## InAlN2 in Cm
GGA-PBEsol results
V/N: 12.8 Å³ per atom

## B2 NiMn in Pm-3m, -1% biaxial strain in the (001) plane
PET-OMat-S (machine-learned potential) results
strain-induced change in total energy: 0.468 meV/atom
average of the two in-plane principal stresses (tension taken as positive): -0.609 GPa

## BaHfZn2 in P4/mmm, +1% uniaxial strain along [110]
GGA-PBE results
N(E) within ~0.2 eV of EF: 0.637 states/eV per atom
mean carrier speed at the Fermi energy: 4.102 10⁵ m/s
strain-induced change in total energy: 0.866 meV/atom
applied uniaxial stress (σ > 0 for tension): 0.925 GPa

## Bi3Sb in Cm
PET-OMat-S (machine-learned potential) results
V/N: 35.6 Å³ per atom

## Rb4PtPd in R-3m
GGA-PBEsol results
elastic constant C13: 9.92 GPa
elastic constant C33: 19.07 GPa
elastic constant C44: 7.34 GPa
VRH Poisson's ratio: 0.301
isotropic aggregate VP: 2.178 km/s
polycrystalline transverse sound velocity: 1.162 km/s

## tetragonal bismuth oxychloride in P4/nmm, under uniaxial strain of -1% in the [001] direction
r2SCAN+D4 results
V/N: 18.6 Å³ per atom
experimental value: unstrained BiOCl (P4/nmm): volume = 18.52 Å³/atom (diffraction)

## NiTi2S2Se2 in Cm
GGA-PBEsol results
V/N: 16.4 Å³ per atom

## Nb in Fm-3m
GGA-PBEsol results
DOS at the Fermi level: 1.463 states/eV per atom
mean carrier speed at the Fermi energy: 5.256 10⁵ m/s

## Pb2BiTaO6 in P4/mmm
LDA results
computed Eg: 0.00 eV

## ZrSiC2 in R3m
LDA results
minimum optical phonon frequency ω_min at the Γ point (imaginary modes negative): 133.0 cm-1

## NbMo3C2N2 in P3m1
LDA results
N(E) within ~0.2 eV of EF: 0.339 states/eV per atom

## MoPt in P-6m2, under 8 GPa
LDA results
V/N: 14.3 Å³ per atom

## Sb2SSeTe in R3m
PET-OMAD-S+D3(BJ) (machine-learned potential) results
V/N: 25.4 Å³ per atom

## YSc6InN8 in C2/m, +2.4% uniaxial deformation along [001], cell otherwise fixed
SevenNet-0 (machine-learned potential) results
strain-induced change in total energy: 6.180 meV/atom
applied uniaxial stress (σ > 0 for tension): 6.575 GPa

## ScGe2SbS5, two-dimensional crystal, in-plane strain: +2%, biaxial
GGA-PBE results
remark: doubtful
ionization potential: 6.54 eV

## pentaniobium trisilicide (Nb5Si3) in I4/mcm, biaxially strained by +3% in the (001) plane
GGA-PBEsol results
N(E) within ~0.4 eV of EF: 0.462 states/eV per atom
strain-induced change in total energy: 34.31 meV/atom
average of the two in-plane principal stresses (tension taken as positive): 11.12 GPa

## Pd5TlSe in P4/mmm
MACE-MPA-0 (machine-learned potential) results
V/N: 17.4 Å³ per atom

## Cs2Tl2I3Cl3 in R3m, biaxially strained by +0.5% in the (0001) plane
HSE06@PBE results
computed Eg: 1.12 eV

## Li2NbBiO6 in R-3, biaxially strained by +3% in the (0001) plane
GGA-PBE results
computed Eg: 1.07 eV

## MgNiCr3O8 in P2_1
PBE+U results
total magnetic moment per atom: 0.31 Bohr magnetons per atom

## AlCo in P4/nmm
RPBE results
N(E) within ~0.2 eV of EF: 0.756 states/eV per atom
mean carrier speed at the Fermi energy: 3.087 10⁵ m/s
spin polarization near the Fermi level: -36.10 %
max. atomic spin moment ms: 1.178 μ_B

## Ge3Si in C2/m, biaxially strained by -3% in the (001) plane
GGA-PBEsol results
longest center-to-vertex distance in the Si coordination polyhedron: 2.415 angstrom
lattice strain Δd/d0 of the (001) planes: 2.050 %

## SeO2 in P41212
optB88-vdW results
computed Eg: 2.60 eV

## Ta2Ru2NiCo3 in C2/m
LDA (VWN) results
N(E) within ~0.2 eV of EF: 1.042 states/eV per atom

## InAlO3 in Pm-3m
GGA-PBE results
formation enthalpy: -1.79 eV per atom

## eta-Hf3N2, biaxially strained by -1% in the (0001) plane
r2SCAN+rVV10 results
N(E) within ~0.2 eV of EF: 0.261 states/eV per atom

## PbSiP2 in R3m
PBE0 results
computed Eg: 1.38 eV

## In5AlP6 in P-4m2, under uniaxial strain of -2.4% in the [001] direction
GGA-PBE results
electron effective mass m*: 0.07 m₀

## Cd4Zn4Te7Se in P3m1
PET-OMat-S (machine-learned potential) results
G_Hill: 16.88 GPa
VRH Young's modulus: 44.22 GPa
elastic constant C11: 61.17 GPa
elastic constant C12: 30.17 GPa
elastic constant C13: 22.52 GPa
elastic constant C33: 75.99 GPa

## Y2AsPSe8 in I-4m2
PW91 results
remark: doubtful
N(E) within ~0.4 eV of EF: 0.262 states/eV per atom

## tetragonal tungsten disilicide
GGA-PBE results
minimum optical phonon frequency ω_min at the Γ point (imaginary modes negative): 252.8 cm-1

## In2GaAlSe6 in P-6m2
r²SCAN results
minimum optical phonon frequency ω_min at the Γ point (imaginary modes negative): -116.3 cm-1